Experimentally, BaPbF6 (R-3m) has a volume of 15.08 Å³/atom (diffraction).
Q: What does SevenNet-0 (machine-learned potential) give for BaPbF6 [#166]?
A: The V/N is 16.7 Å³ per atom.